First-principles data

Within r2SCAN, B1 titanium carbide is found to have a bulk resistivity at room temperature of 11.8 μΩ-cm. In the lab, TiC (Fm-3m) shows a resistivity of 50 μΩ cm (NaCl type).

TaW [Pm3̄m, #221] was studied in PBEsol, where its bulk resistivity at room temperature equals 5.8 μΩ-cm.

Within r2SCAN, NbIr3 [Pm-3m] is found to have a bulk resistivity at room temperature of 7.8 μΩ-cm.

Within PBEsol, Cu [Fm-3m] (-0.8% biaxial strain in the (001) plane) is found to have a bulk resistivity at room temperature of 1.7 μΩ-cm. Experiment gives unstrained Cu (Fm-3m) a resistivity of 1.673 μΩ cm (bulk).

Within r2SCAN, LaZn₅ [P6/mmm, #191] is found to have a bulk resistivity at room temperature of 30.7 μΩ-cm.

fcc palladium (+0.75% biaxial strain in the (001) plane) was studied in PBEsol, where its bulk resistivity at room temperature equals 8.4 μΩ-cm. As measured, unstrained Pd (Fm-3m) has a resistivity of 10.8 μΩ cm (293 K).

Li (lithium metal) [Im3̄m, #229] (-0.8% biaxial strain in the (001) plane) was studied in r2SCAN, where its bulk resistivity at room temperature equals 9.9 μΩ-cm. In the lab, unstrained Li (Im-3m) shows a resistivity of 9.26 μΩ cm (293 K).

Within PBEsol, HfNbN₂ [P6̄m2, #187] is found to have a bulk resistivity at room temperature of 23.9 μΩ-cm.

Within r2SCAN, Be (beryllium) [P6₃/mmc, #194] (at 5 GPa) (remark: doubtful) is found to have a bulk resistivity at room temperature of 2.8 μΩ-cm. As measured, Be (α hcp, P63/mmc) at ambient pressure has a resistivity of 4 μΩ cm (293 K).

YP (yttrium phosphide) [Fm3̄m, #225] was studied in PBEsol, where its bulk resistivity at room temperature equals 18.7 μΩ-cm.

Within PBEsol, C15 HfZn2 [Fd-3m] (+1.6% biaxial strain in the (001) plane, other dimensions held) is found to have a bulk resistivity at room temperature of 73.7 μΩ-cm.

Within PBEsol, Ag₂In [R3̄m, #166] is found to have a bulk resistivity at room temperature of 6.3 μΩ-cm.

body-centered cubic tungsten (-1% biaxial strain in the (111) plane) was studied in PBEsol, where its bulk resistivity at room temperature equals 5.0 μΩ-cm. Experimentally, unstrained W (bcc, Im-3m) has a resistivity of 5.65 μΩ cm (293 K).

Os [P63/mmc] (+0.75% shear strain between [0001] and [1-100]) was studied in PBEsol, where its bulk resistivity at room temperature equals 6.9 μΩ-cm. Experimentally, unstrained Os (P63/mmc) has a resistivity of 8.1 μΩ cm (polycrystal, 273 K, handbook value).

Within PBEsol, LuNi₂B₂C (lutetium nickel borocarbide) [I4/mmm, #139] is found to have a bulk resistivity at room temperature of 39.4 μΩ-cm. Measurements on LuNi2B2C (I4/mmm) find a resistivity of 36 μΩ cm (single crystal, 300 K, dc transport).

Within r2SCAN, NaCl-type yttrium monoselenide (-1% biaxial strain in the (001) plane) is found to have a bulk resistivity at room temperature of 39.5 μΩ-cm.

Within PBEsol, TiCd [P4/nmm, #129] (+3% biaxial strain in the (001) plane, other dimensions held) is found to have a bulk resistivity at room temperature of 30.8 μΩ-cm.

Ti₂InC [P6₃/mmc, #194] (at 2.5 GPa) was studied in PBEsol, where its bulk resistivity at room temperature equals 11.2 μΩ-cm. Experimentally, Ti2InC (P63/mmc) at ambient pressure has a resistivity of 20 μΩ cm (polycrystal, 295 K).

Within PBEsol, K (potassium) [Im3̄m, #229] (-1.6% biaxial strain in the (110) plane) is found to have a bulk resistivity at room temperature of 5.3 μΩ-cm. When unstrained K (Im-3m) is measured, the resistivity is 7.19 μΩ cm (293 K).

TaNbP2 [P-6m2] was studied in PBEsol (remark: doubtful), where its bulk resistivity at room temperature equals 19.5 μΩ-cm.

B2 CoAl [Pm-3m] was studied in PBEsol, where its bulk resistivity at room temperature equals 3.8 μΩ-cm. Measurements on it find a resistivity of 14 μΩ cm (295 K).

Nb3Sb [Pm-3n] (-2.4% uniaxial strain along [001]) was studied in PBEsol, where its bulk resistivity at room temperature equals 57.6 μΩ-cm. Experimentally, unstrained Nb3Sb (Pm-3n) has a resistivity of 70 μΩ cm (single crystal, 295 K, spot-welded leads).

WIr2Ag [P4/mmm] was studied in PBEsol, where its bulk resistivity at room temperature equals 15.3 μΩ-cm.

Nb3Ag [Cmmm] was studied in PBEsol, where its bulk resistivity at room temperature equals 17.1 μΩ-cm.